Computed values

Task: estimate the r2SCAN+D3(BJ) result for BiI2SbTe2 in Pm, #6 (remark: without LO-TO splitting).
Answer: highest phonon wavenumber at q = 0 (without LO–TO splitting) 169 1/cm

Task: estimate the PBEsol result for LaNPt in P4_2/mmc, #131 (remark: without LO-TO splitting).
Answer: highest phonon wavenumber at q = 0 (without LO–TO splitting) 752 1/cm

Q: What does r2SCAN give for C3Si2Ti in P6_3mc, #186?
A: The conduction-band effective mass is 0.84 m0.

Q: What does vdW-DF give for AgCo4Nb in F-43m, #216?
A: The DOS within ~0.2 eV of EF is 1.492 states/eV per atom, the spin polarisation near the Fermi level is -62.92 % and the highest spin moment of any atom is 1.173 μB.

Q: What does HISS give for Cd4Se2SnTe3 in R3m, #160?
A: The DOS within ~0.2 eV of EF is 0.118 states/eV per atom.

Q: What does r2SCAN give for SnHf3O8 in Immm?
A: The softest optical mode frequency at q = 0 (negative if unstable) is 64.84 1/cm.

Q: What does PBEsol give for Fe5Ga in C2/m, #12 (+1.6% uniaxial strain parallel to [010])?
A: The DOS within ~0.2 eV of EF is 0.643 states/eV per atom, the spin polarisation near the Fermi level is 7.36 %, the highest spin moment of any atom is 2.294 μB, the strain-induced change in total energy is 1.979 meV per atom and the stress along the uniaxial loading direction (positive for tension) is 3.673 GPa.

Task: estimate the r2SCAN result for HgSiTe in Pmn2_1, #31 (remark: without LO-TO splitting).
Answer: highest phonon wavenumber at q = 0 (without LO–TO splitting) 230 1/cm

Q: What does SOGGA give for CuGaIrPd in F-43m, #216 (+2% biaxial strain parallel to (001))?
A: The DOS within ~0.2 eV of EF is 0.347 states/eV per atom, the mean carrier speed at the Fermi energy is 5.771 10⁵ m/s, the strain-induced change in total energy is 6.264 meV per atom and the ⟨σ∥⟩ (tension positive) is 4.120 GPa.

Q: What does LC-ωPBE give for Sb2Se2Te in R3m, #160 (-2.4% uniaxial strain parallel to [1-100])?
A: The calculated lowest direct bandgap is 4.536 eV.

Task: estimate the HSE06 result for cubic AsGa ([001], [110] shear strain component = +6.75%).
Answer: calculated lowest direct bandgap 0.932 eV, strain-induced change in total energy 19.42 meV per atom and shear component of the stress tensor 4.010 GPa
Measurements on unstrained AsGa (F-43m) find a band gap of 1.42 eV (296 K, photoluminescence peak).

Task: estimate the PET-MAD-S 1.6 (machine-learned potential) result for NaLaOsH6 in F-43m.
Answer: Hill shear modulus 35.97 GPa, Hill-averaged Young's modulus 90.31 GPa, elastic stiffness constant C11 114.8 GPa, elastic stiffness constant C12 34.90 GPa, elastic stiffness constant C44 33.55 GPa and ν_VRH 0.255

Q: What does GAM give for BaKO6Ta2 in Fm-3m, #225?
A: The DOS within ~0.2 eV of EF is 0.185 states/eV per atom.

Q: What does r2SCAN give for Cd3Se4Sn in I-42m, #121?
A: The directional harmonic mean hole mass ⟨1/mh*⟩⁻¹ is 0.770 m0.

Q: What does RPA@r2SCAN give for Ga3Pd2 in P-3m1, #164?
A: The E_form is -0.57 eV/atom.

Task: estimate the r2SCAN+D3(BJ) result for SnTe6Ti2 in P-31m, #162.
Answer: cell volume per atom 29.1 Å3/atom

Q: What does GFN1-xTB (tight binding) give for SiGe in R-3m (+3% biaxial strain in the (11-20) plane) (remark: without LO-TO splitting)?
A: The highest phonon wavenumber at q = 0 (without LO–TO splitting) is 408 1/cm.
Experiment gives Si0.5Ge0.5 (diamond-type random alloy, Fd-3m) a highest zone-centre phonon of 490 cm⁻¹ (film, 300 K, Raman scattering).

Q: What does r2SCAN give for CdCN2 in R-3m?
A: The calculated bandgap energy is 2.77 eV.

Q: What does OFR2 give for BNaO4V in I-4, #82?
A: The highest spin moment of any atom is 0.930 μB.

Task: estimate the HSE06 result for O2SrZn in R-3m, #166.
Answer: unit-cell edge length a 3.828 Å, unit cell dimension c 18.01 Å, mass density 4.032 g/cm³, mean NN distance 1.950 Å, shortest Zn–neighbor distance in the first coordination shell 1.753 Å and maximum first-shell bond length around zinc 1.753 Å

Q: What does vdW-DF-cx give for CaMgSe2 in P4/mmm, #123?
A: The directional harmonic mean hole mass ⟨1/mh*⟩⁻¹ is 0.331 m0.

Q: What does LDA give for InNi2Sn in P-6m2, #187?
A: The DOS within ~0.4 eV of EF is 0.498 states/eV per atom.

Task: estimate the CHGNet 0.3.0 (machine-learned potential) result for Ga4O7Sr in C2/c, #15 (+1.5% uniaxial strain parallel to [010]).
Answer: cell volume per atom 14.8 Å3/atom
Experiment gives unstrained Ga4O7Sr (C2/c) a volume of 14.11 Å³/atom (diffraction).

Task: estimate the PBEsol result for LiNbO3-type MgO3Ti (+2% biaxial strain parallel to (10-10)).
Answer: strain-induced change in total energy 7.297 meV per atom and ⟨σ∥⟩ (tension positive) 5.577 GPa